Simulation summary

Q: What does optPBE-vdW give for C10H16N4O4 (P21/c)?
A: The volume is 9.5 Å³/atom.
Experiment gives it a volume of 9.47 Å³/atom (100 K, diffraction).

Q: What does vdW-DF2 give for CdHg2Te4Zn (R3m)?
A: The volume is 38.4 Å³/atom.

Q: What does LDA give for ZrSSe (Pmn21)?
A: The volume is 23.0 Å³/atom.

Task: estimate the r2SCAN result for NiPt2RuSi4 (Pm).
Answer: volume 14.0 Å³/atom